Within DFT-PBE, monoclinic AlTaO4 (aluminum tantalate) (space group C2/m) (ε_biax = -3% in the (001) plane, all other strains zero) is found to have a computed direct band gap of 4.481 eV.
Within AM05, FeTaO2Se2 (space group P2/m) (+1.5% uniaxial strain along [001], other dimensions held) is found to have an average DOS within approximately ±0.4 eV of the Fermi level of 0.522 states/eV per atom and a maximum spin magnetic moment on a single atom of 3.151 μB.
Within revPBE, orthorhombic TiS (titanium monosulfide) (space group Cmcm) (remark: doubtful: it includes the strain energy of another functional's geometry) is found to have a heat of formation of -1.33 eV atom⁻¹. In experiments on TiS (P63/mmc), the formation enthalpy is -65 kcal/mol (298 K).
tetragonal Hf2ZrSr3O9 (space group P4/mmm) (-0.75% isotropic strain within the (110) plane) was studied in DFT-PBEsol, where its strain energy per atom equals 1.738 meV per atom and its avg. in-plane stress (+ = tension) equals -2.524 GPa.
orthorhombic ScB3N4 (space group Pmm2) was studied in PBE+D3(BJ), where its V/N equals 10.6 Å³/atom.
Eu2Fe17B3 (space group R-3m) was studied in PBE+U, where its unit-cell edge length a equals 8.836 angstrom and its c equals 12.47 angstrom.
rhombohedral GaIn2ScO6 (space group R3) was studied in SevenNet-l3i5 (machine-learned potential), where its bulk elastic modulus equals 167 GPa.
M'-type lutetium tantalate (+3% isotropic strain within the (001) plane) was studied in DFT-PBE, where its computed energy gap equals 4.13 eV.
trigonal ZnHgSTe (space group P3m1) (at p = 6 GPa) was studied in Stillinger-Weber (force field), where its V/N equals 24.3 Å³/atom.
tetragonal Al2YLaO6 (space group P4/mmm) (uniaxial strain ε = +0.8% along [001]) was studied in DFT-PBEsol, where its mean transverse normal strain equals -0.195 %.
Within PET-OMat-S (machine-learned potential), B33 NiZr (space group Cmcm) (at p = 5 GPa) is found to have a V/N of 16.1 Å³/atom. Experimentally, NiZr (Cmcm) at ambient pressure has a volume of 16.65 Å³/atom (diffraction).
hexagonal V3Ga (vanadium-gallium) (space group P6_3/mmc) was studied in SCAN, where its average DOS within approximately ±0.2 eV of the Fermi level equals 0.892 states/eV per atom, its degree of spin polarisation around E_F equals -11.99 % and its maximum spin magnetic moment on a single atom equals 0.560 μB.
Within PET-OMat-S (machine-learned potential), rhombohedral ZrHfC2 (space group R-3m) is found to have a heat of formation of -0.96 eV atom⁻¹.
A 2D slab of BiSb5Te9 (uniaxially strained by +0.5% along a shortest lattice vector) was studied in HSE06@PBE, where its computed direct band gap equals 1.275 eV.
Ag2CdHgAs2S6 (space group P1) was studied in DFT (r2SCAN), where its directionally averaged hole effective mass (harmonic mean) equals 1.074 m_0.
Ni3Fe (space group R-3m) (+1% biaxial strain in the (0001) plane) was studied in SevenNet-0 (machine-learned potential), where its V/N equals 11.1 Å³/atom. In experiments on unstrained Ni3Fe (Pm-3m), the volume is 11.14 Å³/atom (diffraction).
Within DFT-PBE, rhombohedral ZnHgSSe (space group R3m) is found to have a bulk elastic modulus of 53 GPa.
orthorhombic W3NbC2N2 (space group Pmm2) was studied in DFT (LDA) (remark: doubtful: it includes the strain energy of another functional's geometry), where its heat of formation equals -0.71 eV atom⁻¹.
Within DFT (LDA), a 2D slab of V2S3Se (remark: doubtful) is found to have a work function φ of 5.95 eV.
Within DFT-PBE, tetragonal CrK3F7 (space group P4/mbm) (spin polarisation off) is found to have a V/N of 16.5 Å³/atom.
Within HSE06@PBE, a sheet of In8Te2Se5S is found to have a computed energy gap of 2.24 eV.
Al (space group Fm-3m) was studied in r2SCAN+D3(BJ), where its elastic stiffness constant C44 equals 54.96 GPa, its isotropic Poisson ratio (VRH) equals 0.283, its speed of sound (longitudinal, polycrystalline) equals 7.543 km/s, its transverse acoustic velocity v_T in polycrystalline form equals 4.153 km/s and its Debye temperature (elastic) equals 551.7 K. Experimentally, it has a C44 of 28 GPa (fcc, single crystal, 300 K, literature measurements), a Poisson's ratio of 0.35 (fcc), a longitudinal speed of sound of 6420 m/s (298 K, rolled), a transverse speed of sound of 3.04 km/s (polycrystal, 295 K) and a Debye temperature of 398 K (fcc).
Within DFT (LDA), a 2D slab of CdTeMoO6 is found to have an ionization energy of 8.33 eV.
Within hybrid DFT (HSE06), tetragonal CdFe2O4 (cadmium ferrite) (space group I4_1/amd) is found to have a net spin moment of 0.00 Bohr magnetons per atom.